Calculated properties

According to r²SCAN+rVV10, trigonal In₂As₄N₃Sb₃ in P3m1 has a mean density of states in a window of roughly ±0.4 eV centred on EF of 0.401 states/eV per atom.
At the PBE level, monoclinic In₈N₇As in Cm (+2% equibiaxial strain in (100)) shows a first-shell As bond distance (max.) of 2.596 Å and a relative change in the (100) interplanar spacing of -1.511 %.
According to PET-OMAD-S (machine-learned potential), trigonal Al₆P₅As in P3m1 (at 2 GPa) has a V/N of 20.4 Å³/atom.
At the LDA level, rhombohedral SnGeSi₃ in R3m shows a V/N of 22.4 Å³/atom.
According to LDA, cubic MnAu in Pm3̄m (lattice parameters set to MnZn values) has a largest atomic spin magnetic moment of 3.091 Bohr magnetons. Experimentally, unstrained MnAu (distorted CsCl type, P4/mmm) has an ordered moment of 3.5 μB (for Mn).
According to CHGNet 0.3.0 (machine-learned potential), trigonal Mg₂SSe in P3m1 has a V/N of 25.1 Å³/atom.
At the PBEsol level, orthorhombic MnNF in Pmn2₁ (uniaxial strain ∥ [001]: +2%) shows a first-shell F bond distance (max.) of 2.185 Å and a mean lateral strain ε_lat of -0.427 %.
According to PET-MAD-S 1.6 (machine-learned potential), orthorhombic Nb₃Mo₃PtAl in Pmm2 (-2.25% equibiaxial strain in (100)) has a strain energy per atom of 20.73 meV atom⁻¹ and a direction-averaged in-plane stress σip (positive for tension) of -9.454 GPa.
According to PBE, a 2D sheet of WMoSe₄ has an electron affinity (EA) of 3.71 eV.
According to GW (G₀W₀@PBEsol), hexagonal AlInO₃ in P6₃/mmc has a calculated minimum vertical band gap of 4.134 eV.
At the PBEsol level, trigonal In₂AlP₃ in P3m1 shows a calculated minimum vertical band gap of 1.166 eV.
According to PBE, Cd2Sn4S3Se3 in P2/m (+3% biaxial strain in the (100) plane, other dimensions held) has a calculated VBM–CBM gap of 0.18 eV.
According to MACE-MPA-0+D3(BJ) (machine-learned potential), monoclinic Zn₃HgSe₄ in Pm (-1.5% equibiaxial strain in (010)) has a V/N of 24.1 Å³/atom.
At the PBE+D3(BJ) level, monoclinic Se₂S in C2 (-3% equibiaxial strain in (001)) shows a lowest zone-center optical phonon frequency (negative if imaginary) of 131.9 cm-1.
At the SevenNet-0 (machine-learned potential) level, trigonal PtNi₃Si₂ in P3̄m1 (remark: without LO-TO splitting) shows a highest-frequency Γ mode without LO–TO splitting of 377 cm-1.
At the EAM (force field) level, hexagonal TaMoCo₆ in P6̄m2 (-1.5% equibiaxial strain in (0001)) shows a V/N of 11.9 Å³/atom.
At the MACE-MPA-0 (machine-learned potential) level, tetragonal ScPb₂SbO₆ in P4/mmm shows a lowest zone-center optical phonon frequency (negative if imaginary) of -133.6 cm-1.
According to PBE, Zn2SeTe in Pm has a hole effective mass (harmonic mean over directions) of 0.222 m0.
At the PBEsol level, Ge2SbBiTe5 in P3m1 shows an effective mass of electrons of 0.12 m0.
At the HSE06 level, chalcopyrite copper indium diselenide shows a calculated VBM–CBM gap of 0.62 eV. As measured, it has a band gap of 1.04 eV (chalcopyrite, single crystal, 300 K, spectroscopic ellipsometry).
At the r2SCAN level, orthorhombic NbTaSi₂ in Immm (remark: doubtful: it includes the strain energy of another functional's geometry) shows an E_f of -0.27 eV atom⁻¹.
At the PET-OMat-S (machine-learned potential) level, rhombohedral Hf₂ZrTi₂N₅ in R3m (+1.5% equibiaxial strain in (0001)) shows a V/N of 11.1 Å³/atom.
At the r2SCAN level, MgLaTiO4 in I4mm shows a magnetization M of 0.14 μB/atom.
At the PBE level, orthorhombic TaNbO₅ in Pmn2₁ (uniaxial strain ∥ [001]: +3%) shows a lattice constant a of 3.802 Å, a lattice parameter b of 3.930 Å, a unit-cell parameter c of 13.46 Å, a ρ of 5.845 g/cc, a mean distance to the closest neighbouring atom of 1.894 Å and a shortest bond length from O to its first coordination sphere of 1.805 Å.
At the PBEsol level, cubic Co₃Mn in Pm3̄m (+1% biaxial (001) strain at constant perpendicular cell length) (remark: doubtful) shows a mean density of states in a window of roughly ±0.2 eV centred on EF of 1.979 states/eV per atom, a mean Fermi velocity ⟨vF⟩ of 2.115 10⁵ m/s, a strain energy per atom of 3.928 meV atom⁻¹ and a direction-averaged in-plane stress σip (positive for tension) of 6.447 GPa.
At the PBEsol level, orthorhombic MgZn₃O₄ in Amm2 shows an effective mass of electrons of 0.22 m0.
According to PET-MAD-S 1.6 (machine-learned potential), Cu2CdTiTe4 in I-42m (-1% uniaxial strain along [110]) has a V/N of 28.9 Å³/atom.
According to PBE, CaCN2 in R-3m (+4.5% shear strain between [0001] and [1-100]) has a lowest zone-center optical phonon frequency (negative if imaginary) of 232.2 cm-1, a mean high-frequency relative permittivity of 3.353 and an orientationally averaged refractive index in the long-wavelength limit of 1.831.
According to MACE-MPA-0 (machine-learned potential), orthorhombic PdAg₇ in Pmm2 (remark: without LO-TO splitting) has a highest-frequency Γ mode without LO–TO splitting of 154 cm-1.
According to r2SCAN, rhombohedral In₂Ga₅P₇ in R3m (uniaxial ε_[11̄00] = +4.5%, ε⊥ = 0) has a calculated minimum vertical band gap of 1.010 eV.
At the GLLB-SC level, tetragonal HfTiO₄ (hafnium titanate) in P4̄m2 (at 12 GPa) shows a calculated VBM–CBM gap of 4.49 eV. Experiment gives HfTiO4 (orthorhombic, Pbcn) an optical gap of 3.42 eV (film, annealed, indirect allowed transition, XPS Hf:Ti 0.38:0.62, optical absorption).
At the PBE level, orthorhombic CoAuAg₂ in Pmm2 (lattice parameters set to IrAuAg₂ values) shows a magnetization M of 0.45 μB/atom.